DFT results

* Ti₄YLuSi₂ in No. 38: r2SCAN highest magnetic moment on any atom 0.54 μB, magnetization 0.00 T, magnitude of the spin polarisation of the Fermi-level density of states 0.0 %
* Ruddlesden-Popper TiEu₂O₄: r2SCAN highest magnetic moment on any atom 6.57 μB, magnetization 1.74 T, magnitude of the spin polarisation of the Fermi-level density of states 86 %, energy change from FM to the most stable non-FM ordering 6 meV per magnetic atom
* V3GaN in Cmcm: r2SCAN (remark: the magnetic order is undecided) highest magnetic moment on any atom 0.51 μB, magnetization 0.00 T, magnitude of the spin polarisation of the Fermi-level density of states 0.0 %, energy change from FM to the most stable non-FM ordering -4 meV per magnetic atom
* technetium(IV) oxide (TcO₂) in No. 136: r2SCAN highest magnetic moment on any atom 1.58 μB, magnetization 0.00 T, energy change from FM to the most stable non-FM ordering -222 meV per magnetic atom
* ZrV2Ga4 in I4/mmm: r2SCAN highest magnetic moment on any atom 1.43 μB, magnetization 0.00 T, magnitude of the spin polarisation of the Fermi-level density of states 0.0 %, energy change from FM to the most stable non-FM ordering -106 meV per magnetic atom
* Ba2Ni3N2 in Cmce: r²SCAN+rVV10 highest magnetic moment on any atom 0.39 μB, magnetization 0.11 T, magnitude of the spin polarisation of the Fermi-level density of states 2 %, energy change from FM to the most stable non-FM ordering 0.0 meV per magnetic atom
* AlNiPt₂ in No. 139: r2SCAN highest magnetic moment on any atom 0.81 μB, magnetization 0.00 T, magnitude of the spin polarisation of the Fermi-level density of states 0.0 %, energy change from FM to the most stable non-FM ordering -19.4 meV per magnetic atom
* MnICl in No. 156: r²SCAN+rVV10 highest magnetic moment on any atom 4.44 μB, magnetization 0.00 T, energy change from FM to the most stable non-FM ordering -2 meV per magnetic atom
* ScFe4Al8 in I4/mmm: r2SCAN highest magnetic moment on any atom 1.93 μB, magnetization 0.42 T, magnitude of the spin polarisation of the Fermi-level density of states 44 %, energy change from FM to the most stable non-FM ordering 9 meV per magnetic atom; vs experiment: ordered moment 1.19 μB (single crystal, for Fe, 8 K, single-crystal neutron diffraction)
* gadolinium oxide chloride (GdOCl) in No. 166: r²SCAN+rVV10 highest magnetic moment on any atom 6.86 μB, magnetization 0.00 T, energy change from FM to the most stable non-FM ordering -4 meV per magnetic atom
* Al₂Re in No. 139: r2SCAN highest magnetic moment on any atom 0.50 μB, magnetization 0.23 T, magnitude of the spin polarisation of the Fermi-level density of states 54 %, energy change from FM to the most stable non-FM ordering 30 meV per magnetic atom
* Co₄LaB₄ in No. 86: r2SCAN highest magnetic moment on any atom 0.81 μB, magnetization 0.36 T, magnitude of the spin polarisation of the Fermi-level density of states 90 %, energy change from FM to the most stable non-FM ordering 20 meV per magnetic atom
* NiNpBN in No. 129: r2SCAN highest magnetic moment on any atom 2.86 μB, magnetization 0.90 T, magnitude of the spin polarisation of the Fermi-level density of states 26 %, energy change from FM to the most stable non-FM ordering 18 meV per magnetic atom
* CmZnAsO in No. 129: r2SCAN highest magnetic moment on any atom 6.34 μB, magnetization 0.00 T, energy change from FM to the most stable non-FM ordering -25 meV per magnetic atom
* NiCo₂Ta in No. 40: r2SCAN (remark: the magnetic order is undecided) highest magnetic moment on any atom 1.26 μB, magnetization 0.00 T, magnitude of the spin polarisation of the Fermi-level density of states 0.0 %, energy change from FM to the most stable non-FM ordering -2 meV per magnetic atom
* YNpMg2Ni8 in R3m: r2SCAN highest magnetic moment on any atom 3.40 μB, magnetization 0.17 T, magnitude of the spin polarisation of the Fermi-level density of states 59 %
* GdB3O6 in C2/c: r2SCAN (remark: the magnetic order is undecided) highest magnetic moment on any atom 6.88 μB, magnetization 0.83 T, energy change from FM to the most stable non-FM ordering 0.0 meV per magnetic atom
* Pt₂YPr₂ in No. 12: r2SCAN (remark: 4f moments left out) highest magnetic moment on any atom 0.08 μB, magnetization 0.04 T, magnitude of the spin polarisation of the Fermi-level density of states 7 %
* CoBrCl in No. 25: r²SCAN+rVV10 highest magnetic moment on any atom 2.43 μB, magnetization 0.00 T, energy change from FM to the most stable non-FM ordering -46.8 meV per magnetic atom
* FeCo2Si6 in Immm: r2SCAN (remark: the magnetic order is undecided) highest magnetic moment on any atom 0.67 μB, magnetization 0.00 T, magnitude of the spin polarisation of the Fermi-level density of states 0.0 %, energy change from FM to the most stable non-FM ordering -2 meV per magnetic atom
* Gd5Ru2P5 in I4/mmm: r2SCAN (remark: the magnetic order is undecided) highest magnetic moment on any atom 7.08 μB, magnetization 1.62 T, magnitude of the spin polarisation of the Fermi-level density of states 62 %, energy change from FM to the most stable non-FM ordering 2 meV per magnetic atom
* Ho2LuNi2 in C2/m: r2SCAN (remark: 4f moments left out; the magnetic order is undecided) highest magnetic moment on any atom 0.04 μB, magnetization 0.03 T, energy change from FM to the most stable non-FM ordering 4 meV per magnetic atom
* Gd2CH2 in P-3m1: r2SCAN highest magnetic moment on any atom 6.89 μB, magnetization 2.24 T, magnitude of the spin polarisation of the Fermi-level density of states 99 %, energy change from FM to the most stable non-FM ordering 4 meV per magnetic atom
* BeEu₂SiF₂ in No. 160: r2SCAN (remark: the magnetic order is undecided) highest magnetic moment on any atom 6.64 μB, magnetization 1.52 T, magnitude of the spin polarisation of the Fermi-level density of states 96 %, energy change from FM to the most stable non-FM ordering 1 meV per magnetic atom